DFT results

r2SCAN+rVV10 gives Hg3CdSn4(BO3)8 (#148) an atomic volume of 10.8 A^3/atom.
r²SCAN gives FeRuGa6 (#65) an atomic volume of 16.5 A^3/atom.
r2SCAN+rVV10 predicts that Re8OsSiAs20 (#12) has an atomic volume of 16.8 A^3/atom.
r²SCAN gives LiFe5As4 (#12) an atomic volume of 14.2 A^3/atom.
r²SCAN predicts that D024 HfPt3 (#194) has an atomic volume of 16.0 A^3/atom. When it is measured, the volume is 15.83 Å³/atom (diffraction).
r²SCAN predicts that Dy5Lu3Os2Al2 (F-43m) has an atomic volume of 24.6 A^3/atom.
HSE06+D3 gives Ge2P2Se6 (P21/c) an atomic volume of 24.0 A^3/atom.
HSE06+D3 predicts that AgI (P-3m1) has an atomic volume of 30.7 A^3/atom. In the lab, AgI (P6mm) shows a volume of 34.45 Å³/atom (diffraction).
r²SCAN gives MoFe7As16 (P2/m) an atomic volume of 15.9 A^3/atom.
r2SCAN+U predicts that AgVO3 (R3m) has an atomic volume of 11.2 A^3/atom. Measurements on AgVO3 (C2/c) find a volume of 14.08 Å³/atom (diffraction).
r²SCAN gives BaSr11Fe8O24 (#12) an atomic volume of 13.9 A^3/atom.
r²SCAN gives cubic arsenic trioxide an atomic volume of 17.7 A^3/atom. Experimentally, it has a volume of 16.97 Å³/atom (295 K, diffraction).
r²SCAN gives NbSiO4 (I41/amd) an atomic volume of 10.7 A^3/atom.
r²SCAN gives CoIrB4 (#25) an atomic volume of 8.6 A^3/atom.
r2SCAN+rVV10 predicts that Ba2Ir9Al9 (P4/nmm) has an atomic volume of 17.5 A^3/atom.
HSE06 predicts that KAgSc2V4O14 (P21) has an atomic volume of 16.6 A^3/atom.